Calculated properties

- gamma-CMo: DFT-PBE (remark: without LO-TO splitting) highest optical phonon frequency at Γ 591 cm-1
- alpha-PbO2-type O2Sn in Pbcn: DFT-r2SCAN (remark: without LO-TO splitting) highest optical phonon frequency at Γ 744 cm-1; vs lab value: O2Sn (rutile, P42/mnm): highest zone-centre phonon = 782 cm⁻¹ (single crystal, B2g, Raman active)
- AgCrSe2 in R3m, +1% biaxial strain in the (0001) plane: DFT-PBE (remark: without LO-TO splitting) highest optical phonon frequency at Γ 260 cm-1; vs lab value: unstrained AgCrSe2 (R3m): highest zone-centre phonon = 263.7 cm⁻¹ (single crystal, in the basal plane, 14 K, infrared reflectivity)
- CdZn5S3Se3 in P3m1: MACE-MPA-0 (machine-learned potential) (remark: without LO-TO splitting) highest optical phonon frequency at Γ 308 cm-1
- AgNiRu6 in P-6m2: MACE-MPA-0 (machine-learned potential) (remark: without LO-TO splitting) highest optical phonon frequency at Γ 232 cm-1
- KNbO2S in P4mm, +1.5% biaxial strain in the (001) plane: DFT-PBE (remark: without LO-TO splitting) highest optical phonon frequency at Γ 468 cm-1
- ordered GaP0.25As0.75 in Amm2, -1.5% biaxial strain in the (001) plane: DFT-PBEsol (remark: without LO-TO splitting) highest optical phonon frequency at Γ 347 cm-1
- MgZn3S4 in P3m1, +1.5% biaxial strain in the (0001) plane, other dimensions held: r2SCAN+D3(BJ) (remark: without LO-TO splitting) highest optical phonon frequency at Γ 388 cm-1